First-principles data

- Cu2AlBS4 in I-4: r2SCAN meta-GGA shortest B–S bond length 1.95 angstrom, shortest Al–S bond length 2.26 angstrom, shortest Cu–S bond length 2.27 angstrom
- C13H15F3N2OS in P21: HSE06 hybrid DFT theoretical band-gap energy 5.0 eV
- Bi7O5F11 in C2: r2SCAN meta-GGA 6s orbital population per Bi atom (occupied states) 1.8, Bi 6s-band center vs. VBM (occupied states) -7.39 eV, 6p orbital population per Bi atom (occupied states) 1.2, Bi 6p-band center vs. VBM (occupied states) -3.32 eV, 2p orbital population per O atom (occupied states) 5.0, O 2p-band center vs. VBM (occupied states) -1.82 eV
- BaEu2Ti2O7 in I4/mmm: r2SCAN meta-GGA in-plane (ab) hole effective mass 21 m0
- Zr6CN2 in P-31m: r2SCAN meta-GGA net magnetization 0.2 μ_B/atom
- Ca3In4Sn in Cmcm: r2SCAN meta-GGA optical reflectivity R at 450 nm 63 %, optical reflectivity R at 550 nm 58 %, optical reflectivity R at 633 nm 56 %, optical reflectivity R at 650 nm 57 %
- iron germanide (FeGe) in Pnma: r2SCAN meta-GGA (remark: metallic, and in good metals electrons carry most of the heat) B/G 1.87, longitudinal speed of sound 5.39 km s⁻¹, transverse speed of sound 3.01 km s⁻¹, average sound velocity 3.35 km s⁻¹, Debye temperature 416 K, κ_ph,min 1.1 W m⁻¹ K⁻¹ [measured: FeGe (P6/mmm): mean speed of sound = 3.06 km/s (powder, 298 K, 57Fe nuclear inelastic scattering); FeGe (cubic B20, P213): Debye temperature = 390 K (single crystal, calorimetric, low-temperature specific heat)]
- RbCaFe2Br8 in P-1: r2SCAN+U+rVV10 valence-band separation E_v1 − E_v2 within the VBM spin channel 0.03 eV
- NaLu(CO3)2 in C2/c: r2SCAN meta-GGA b-axis hole mass m_h,b 5.2 m0, m* of holes at 8° from the a-axis 5.7 m0, m_h* (8° from c*) 41 m0
- AgAl3As2Se2 in P-4m2: r2SCAN meta-GGA in-plane (ab) hole effective mass 0.92 m0, hole mass parallel to the c-axis 1.8 m0
- ZrTi2Ag in P4/mmm: r2SCAN meta-GGA d ln M/d ln V 11.3, bulk modulus under hydrostatic loading 88.8 GPa
- NaCeCl4 in P-1: HSE06 hybrid DFT maximum absolute site-projected moment within Ce spheres 0.97 μ_B